Simulation summary

GGA-PBEsol predicts that Cs2AgAlH6 (Fm-3m) has a calculated bandgap of 0.00 eV.
optB86b-vdW gives chalcopyrite BeSnP2 a calculated bandgap of 0.87 eV.
Experiment gives CsI (Pm-3m) a band gap of 6.2 eV. PBEsol+D3(BJ) predicts that cubic caesium iodide has a calculated bandgap of 3.88 eV.
GGA-PBE predicts that Ag2CoIn3Sn2 (Pm) has a calculated bandgap of 0.00 eV.